Within HSE06, InRbC2O6 (#148) is found to have a calculated E_gap of 5.3 eV.

AlBaSiN3 (#4) was studied in vdW-DF-cx, where its calculated E_gap equals 2.9 eV.

HgGa4P4Te (R3m) (on the lattice of HgGa4P4Se) was studied in PBEsol, where its calculated E_gap equals 0.0 eV.

MgCdS2 (I-42d) was studied in MVS, where its calculated E_gap equals 3.2 eV.

Within HSE06, Ga4SrO7 (#15) (uniaxially strained by +1.5% along [010]) is found to have a calculated E_gap of 4.3 eV.

Zr6WPt (I4/mmm) (at 3 GPa) was studied in r²SCAN+SOC, where its calculated E_gap equals 0.0 eV.

Ta2PtPd (Cmmm) (+1.5% biaxial strain in the (001) plane, other dimensions held) was studied in HSEsol, where its calculated E_gap equals 0.0 eV.

Within TASK, InLaS2 (#166) is found to have a calculated E_gap of 2.2 eV.

V4N2AsSb (P-6m2) was studied in HSE03, where its calculated E_gap equals 0.0 eV.

Within HSE06, MnPSe4 (#2) is found to have a calculated E_gap of 0.0 eV.

Within PBEsol+DMFT, Ag3Co3O4 (#166) (remark: not the ground state) is found to have a calculated E_gap of 0.0 eV.

Within HISS, LaCu2Ga3 (P6/mmm) (+0.8% biaxial strain in the (10-10) plane) is found to have a calculated E_gap of 0.0 eV.

Within HSE06, Al3GaS4Se2 (Cm) (on the lattice of Al3InS4Se2) is found to have a calculated E_gap of 3.1 eV.

Within HSE06, Hf2TiZr6Ag3 (Cmmm) is found to have a calculated E_gap of 0.0 eV.

Within HSE12+SOC, 1T-TiTe2 (P-3m1) is found to have a calculated E_gap of 0.0 eV. Measurements on it find a band gap of 0 eV (metallic, no gap).

Within PBEsol, AlGa4In2P7 (#44) (uniaxially strained by -2% along [100]) is found to have a calculated E_gap of 1.2 eV.

2H-SnS2 (P-3m1) (+0.8% biaxial strain in the (10-10) plane) was studied in BEEF-vdW, where its calculated E_gap equals 1.6 eV. Experimentally, unstrained SnS2 (P-3m1) has a band gap of 2.2 eV (298 K, direct).

Pt2CaP4 (#139) was studied in PBEsol, where its calculated E_gap equals 0.0 eV.

Within HSE06, half-Heusler SnRhTa is found to have a calculated E_gap of 1.6 eV.

ordered MgS0.25Se0.75 (#221) (P = 9 GPa) was studied in DD-PBE0, where its calculated E_gap equals 3.1 eV.

cubic Cu3N (uniaxially strained by -1.5% along [111]) was studied in r2SCAN, where its calculated E_gap equals 0.1 eV. When unstrained Cu3N (anti-ReO3, Pm-3m) is measured, the optical gap is 1.92 eV (UV-vis absorption).

Ba4La2AlInO2 (I4/mmm) was studied in PBEsol, where its calculated E_gap equals 0.0 eV.

Within r2SCAN, MoNb4 (#87) (+1% equibiaxial strain in (001), other strain components zero) is found to have a calculated E_gap of 0.0 eV.

AlInSbBi (Pmm2) (-1.6% biaxial strain in the (010) plane) was studied in vdW-DF2, where its calculated E_gap equals 0.0 eV.